DFT results

Crystal & Space group & System & Method & Volume [Å³/atom] & observed \\
\hline
Ag6AlSb & Pmm2 & +2% uniaxial strain along [010] & PET-OMAD-S (machine-learned potential) & 17.5 & - \\
epsilon-TiH2 & I4/mmm & - & r2SCAN & 7.1 & volume 7.25 Å³/atom (diffraction) \\
EuBi2O4Br & P4/mmm & -1.2% biaxial strain in the (001) plane & PBE & 18.1 & unstrained EuBi2O4Br (P4/mmm): volume 17.46 Å³/atom (diffraction) \\
Ga3AlN2P2 & Cm & -2.4% uniaxial strain along [010] & PBEsol & 15.0 & - \\
γ-GaSe & R3m & +0.75% biaxial strain in the (0001) plane & PBE+D3(BJ) & 24.8 & unstrained GaSe (P63/mmc): volume 24.13 Å³/atom (diffraction) \\
InAg & P3m1 & +1.6% biaxial strain in the (0001) plane & PBEsol & 20.5 & - \\
TiPdGe & P4/nmm & - & AM05 & 15.5 & TiPdGe (P-62m): volume 15.52 Å³/atom (293 K, diffraction) \\
HfZr3N4 & C2/m & -2.4% uniaxial strain along [100] & PBEsol & 11.6 & - \\